HgPdF4 [P4/mbm]
functional: r2SCAN
ΔE_f: -1.46 eV per atom

cubic Ca2Sn [Fm-3m]
functional: r2SCANh
ΔE_f: -0.77 eV per atom

Fe2NiSi2 [C2/m]
functional: r2SCAN
net magnetization: 0.00 Bohr magnetons per atom

PdCdCl₄ [P4̄2c]
functional: r2SCAN
density: 3.75 g/cm³
decomposition energy ΔE_d (compound minus competing phases): 65 meV/atom
cohesive energy (E_coh): 2.69 eV per atom

VNbLaSrO₆ [Pc]
functional: HSE06
calculated energy gap: 1.82 eV

cubic Mn₇CaO₁₂
functional: PBE
ΔE_f: -1.80 eV per atom

SnPtCa [Pnma]
functional: r2SCAN
net magnetization: 0.00 Bohr magnetons per atom

LiCuRuF6 [C2]
functional: HSE06
calculated energy gap: 2.17 eV

RbAuI2 [Pa-3]
functional: r2SCAN+rVV10
bulk elastic modulus: 9 GPa

sodium fluoroborate [I4̄]
functional: PBE
cell volume per atom: 22.3 Å^3/atom
observed: NaBF4 (Cmcm): volume = 12.11 Å³/atom (diffraction)

Ti₄Li₃O₉ [Cm]
functional: r2SCAN
density: 3.72 g/cm³
decomposition energy ΔE_d (compound minus competing phases): 40 meV/atom
cohesive energy (E_coh): 6.07 eV per atom
density of states at the Fermi level: 0.22 per eV per atom

K₂CsAs [Fm3̄m]
functional: HSE06
calculated E_g (direct): 1.57 eV

SnCo₃Zr₂ [P3̄m1]
functional: r2SCAN
ΔE_f: -0.36 eV per atom

NbMnI₄Cl₂ [C2]
functional: r2SCAN+U+rVV10
remark: the magnetic order is undecided
net magnetization: 0.50 Bohr magnetons per atom

barium zinc fluoride [Cmc2₁]
functional: PBE0
calculated E_g (direct): 7.91 eV
density: 5.08 g/cm³
decomposition energy ΔE_d (compound minus competing phases): 1 meV/atom

A-site-ordered perovskite Cr₄Mn₃LaO₁₂
functional: PBE
cell volume per atom: 10.2 Å^3/atom

In₂Sr₃As₄ [Pnnm]
functional: r2SCAN+rVV10
density: 5.13 g/cm³
decomposition energy ΔE_d (compound minus competing phases): -15 meV/atom
cohesive energy (E_coh): 3.66 eV per atom

K3Nb3V2O14 [P-3m1]
functional: r2SCAN+rVV10
modulus of elasticity in shear: 35 GPa
elastic modulus (E): 88 GPa

PrI2Br [Cmcm]
functional: HSE06
remark: 4f levels left out
calculated E_g (direct): 3.18 eV

Re₂O₉P₂F [C2]
functional: r2SCAN
net magnetization: 0.00 Bohr magnetons per atom

PuO₃H₃ [P6₃]
functional: r2SCAN+rVV10
remark: the magnetic order is undecided
net magnetization: 0.71 Bohr magnetons per atom

Al₂CoSr₂O₇ [P4̄2₁m]
functional: r2SCAN
density: 3.93 g/cm³
decomposition energy ΔE_d (compound minus competing phases): 87 meV/atom
cohesive energy (E_coh): 5.65 eV per atom

RhCsBr₃ [Pm3̄m], ISPIN = 1
functional: r2SCAN
modulus of elasticity in shear: 25 GPa
elastic modulus (E): 63 GPa

Ir₃EuP [P4/nmm]
functional: r2SCAN
modulus of elasticity in shear: 81 GPa
elastic modulus (E): 214 GPa

BeLiN [Pnma]
functional: PBE
cell volume per atom: 6.7 Å^3/atom
observed: BeLiN (P21/c): volume = 8.58 Å³/atom (diffraction)

Ti₂CuKSe₄ [R3̄m]
functional: r2SCAN
ΔE_f: -1.12 eV per atom

CoFeBO4 [Pnma]
functional: r2SCAN
ΔE_f: -1.87 eV per atom

Ba(OH)2·H2O [Cm]
functional: r2SCAN+rVV10
density: 3.93 g/cm³
decomposition energy ΔE_d (compound minus competing phases): 29 meV/atom
cohesive energy (E_coh): 4.14 eV per atom
observed: Ba(OH)2(H2O) (phase not stated): density = 3.743 g/cm³ (298 K)

Cs₂C₇N₁₀ [P1]
functional: r2SCAN+rVV10
average sound velocity v_m: 1.45 km s⁻¹
highest acoustic velocity v_max over all propagation directions: 9.38 km s⁻¹
lowest elastic wave velocity along any direction: 0.62 km s⁻¹
characteristic acoustic impedance of the polycrystalline material: 10.9 MRayl
Cahill's glass limit of the phonon thermal conductivity at room temperature: 0.68 W/mK

U₂CeO₆ [I4/mmm]
functional: r2SCAN+U
cell volume per atom: 13.6 Å^3/atom

otavite (CdCO3) [R-3c]
functional: PBE0
net magnetization: 0.00 Bohr magnetons per atom

Lu₁₄Na₄K₅RbO₂₆ [Pm]
functional: r2SCANh
ΔE_f: -3.17 eV per atom